Computed values

Within PBEsol, KO3Cl phase II (No. 160) (at the lattice parameters of KO3Br) is found to have a mean nearest-neighbour distance of 1.779 Å and a mean bond length between the Cl site and its 3 nearest neighbours of 1.504 Å. Within PBEsol, orthorhombic TlInZr2O6 (No. 38) is found to have a formation enthalpy of -2.4 eV atom⁻¹. rhombohedral Al2CS (No. 166) (+1% strain along [1-100], no Poisson relaxation) was studied in SevenNet-l3i5 (machine-learned potential), where its strain energy per atom equals 0.960 meV atom⁻¹ and its σ_uniaxial (tensile > 0) equals 2.435 GPa. trigonal ordered In0.75Ga0.25Se0.75S0.25 (No. 156) (biaxially strained by -1.2% in the (0001) plane) was studied in PBE+D3(BJ), where its relative change in the (0001) interplanar spacing equals 0.859 %. Within LDA, tetragonal CdSnSSe (No. 123) is found to have a volume per atom of 22 Å³/atom. Hf3Sn3N8 (R-3m) was studied in PBEsol, where its calculated minimum direct band gap equals 1.872 eV. rhombohedral ordered Ga0.8Al0.2P0.4Sb0.6 (No. 160) was studied in PBEsol, where its volume per atom equals 25 Å³/atom. monoclinic MgZn2S3 (No. 9) was studied in r2SCAN, where its volume per atom equals 21 Å³/atom. monoclinic SnPtS2Se2 (No. 6) was studied in PBE+D3(BJ), where its mean bond length between the Sn site and its 6 nearest neighbours equals 2.644 Å. Within r2SCAN, orthorhombic IrMoO5 (No. 38) (under biaxial strain of -2.4% in the (001) plane, other dimensions fixed) is found to have an electronic DOS in a window of about ±0.2 eV centered on the Fermi energy of 0.223 states/eV per atom, a strain energy per atom of 31.76 meV atom⁻¹ and an average in-plane normal stress (+ tensile, − compressive) of -16.91 GPa. trigonal BaAlSiH (No. 156) (under biaxial strain of +1% in the (0001) plane, other dimensions fixed) was studied in PBE (remark: without LO-TO splitting), where its ω_max(Γ) equals 1240 cm^-1. Within PBEsol, rhombohedral ordered Ta0.25Nb0.75N (No. 166) (pressure: 4.5 GPa) is found to have a ΔV/V_0 of -1.286 %. Within PBEsol, PdNi3Ge2Si2 (Pm) is found to have an electronic DOS in a window of about ±0.2 eV centered on the Fermi energy of 0.300 states/eV per atom. Within PBE, alpha-cristobalite silica (remark: doubtful: it includes the strain energy of another functional's geometry) is found to have a formation enthalpy of -2.8 eV atom⁻¹. Measurements on SiO2 (P41212) find a formation enthalpy of -909.5 kJ/mol (α-cristobalite, 298 K). Within r2SCAN, rhombohedral ZrSiC2 (No. 160) (uniaxial strain ε = +0.75% along [0001]) is found to have a mean lateral strain ε_lat of -0.188 %. Within PET-MAD-S 1.6 (machine-learned potential), monoclinic Ag5CuSn2 (No. 6) is found to have a formation enthalpy of 0.1 eV atom⁻¹. hexagonal CaAl2 (No. 191) (P-3m1 starting geometry) was studied in vdW-DF-cx, where its formation enthalpy equals -0.3 eV atom⁻¹. In experiments on CaAl2 (Fd-3m), the formation enthalpy is -100 kJ/mol, or -0.346 eV/atom. rhombohedral La2CrAlO6 (No. 148) was studied in PBEsol, where its maximum spin magnetic moment on a single atom equals 2.583 μ_B and its hole effective mass m_h* harmonically averaged over directions equals 2.681 m0. Ga4SbAs3 (P-43m) was studied in PBEsol, where its arithmetic mean of the Voigt and Reuss shear moduli equals 36.47 GPa, its Young's modulus (Voigt–Reuss–Hill average) equals 91.91 GPa, its C11 equals 98.59 GPa, its C12 equals 46.52 GPa, its C44 equals 45.70 GPa and its Hill-averaged Poisson ratio equals 0.260. MnRu2O4 (I41/amd) was studied in r2SCAN, where its maximum spin magnetic moment on a single atom equals 4.430 μ_B. Ca2SrSnF8 (P4mm) was studied in PBE+D3, where its CBM effective mass equals 1.24 m0. monoclinic Nb2O5 (niobium pentoxide) (No. 12) was studied in PBE, where its density ρ equals 3.448 g/cm3, its mean nearest-neighbour distance equals 1.864 Å, its lattice constant a equals 8.542 Å, its b lattice parameter equals 6.729 Å, its β angle of the conventional unit cell equals 130.0 ° and its mean bond length between the Nb site and its 5 nearest neighbours equals 1.943 Å. When Nb2O5 (phase not stated) is measured, the density is 4.47 g/cm³. cubic CsRbGeI6 (No. 216) was studied in MACE-MPA-0 (machine-learned potential) (remark: without LO-TO splitting), where its ω_max(Γ) equals 115 cm^-1. antifluorite potassium oxide (uniaxial strain ε = -0.8% along [111]) was studied in PBEsol, where its strain energy per atom equals 0.125 meV atom⁻¹ and its σ_uniaxial (tensile > 0) equals -0.201 GPa. Within PBEsol, a two-dimensional crystal of AlSe (aluminum monoselenide) is found to have a hole effective mass m_h* harmonically averaged over directions of 2.541 m0. LaBiSc2O6 (I-42m) was studied in PBE, where its calculated minimum direct band gap equals 2.243 eV. Within PBE, V5Fe5Si6 (Amm2) is found to have a formation enthalpy of -0.5 eV atom⁻¹. Within LDA, rhombohedral Li8PbO6 (octalithium plumbate) (No. 148) (remark: doubtful) is found to have a hole effective mass m_h* harmonically averaged over directions of 1.488 m0. Within PBEsol, a two-dimensional crystal of NbMo2ReS8 (biaxial strain ε_∥ = +3%) (remark: doubtful) is found to have a CBM effective mass of 0.95 m0. GaN5O14 (I-4) was studied in r2SCAN+D3(BJ), where its calculated band gap equals 2.0 eV. cubic CsW2S6 (No. 227) was studied in PBEsol (remark: doubtful), where its electronic DOS in a window of about ±0.4 eV centered on the Fermi energy equals 0.473 states/eV per atom. orthorhombic EuGaSn (No. 63) was studied in PBE+U, where its volume per atom equals 28 Å³/atom. Measurements on EuGaSn (P63/mmc) find a volume of 26.69 Å³/atom (292 K, diffraction).